compound, space group, case, measured, theory, remark, WF [eV]
bct In, -, "(001) face, 9.0 Å thick layer", In (I4/mmm): work function = 4.12 eV, LDA, -, 4.2
beta-SbO2, C2/c, "(001) surface, 9.2 Å film", -, PBEsol, -, 5.3
Zr2V2S3Se5, -, free-standing 2D crystal, -, LDA, doubtful, 5.6
orthorhombic W2Ag, Fmmm, "(010) face, 4.4 Å thick layer", -, PBE, -, 4.4
gray antimony (Sb), -, "(0001) face, 14.7 Å thick layer", Sb (R-3m): work function = 4.7 eV, PBE+SOC, -, 4.2
trigonal Co2AlPb2, P-3m1, "(10-10) face, 6.9 Å thick layer", -, LDA, -, 4.1
orthorhombic TiNbSi4, Amm2, "(010) face, 7.1 Å thick layer", -, PBEsol, -, 4.4
Mg2SnSiN4, I-4, "(100) surface, 9.5 Å film", -, LDA, -, 5.7
tetragonal MnFeNi2, P4mm, "(110) face, 3.5 Å thick layer", -, PBE, -, 4.5
hexagonal LaI, P6_3/mmc, "(11-20) face, 6.0 Å thick layer", -, PBEsol, -, 2.3
orthorhombic IrPtSi2, Pmn2_1, "(100) face, 3.5 Å thick layer", -, rev-vdW-DF2, -, 4.9
tetragonal Ta2Si, I4/mcm, "(101) face, 5.8 Å thick layer", -, LDA, -, 4.2
anti-Ruddlesden–Popper Ca4Bi2O, -, "(100) face, 11.8 Å thick layer", -, LDA, -, 2.8
cubic TaNb3, Fm-3m, "(110) face, 4.6 Å thick layer", -, PBEsol, -, 4.6
hexagonal HfN, P6_3/mmc, "(10-10) face, 10.8 Å thick layer", HfN (Fm-3m): work function = 3.7 eV, PBEsol, -, 3.8
LaCu2Sn2, P4/nmm, "(100) surface, 8.9 Å film", -, PBE+D3(BJ), -, 4.0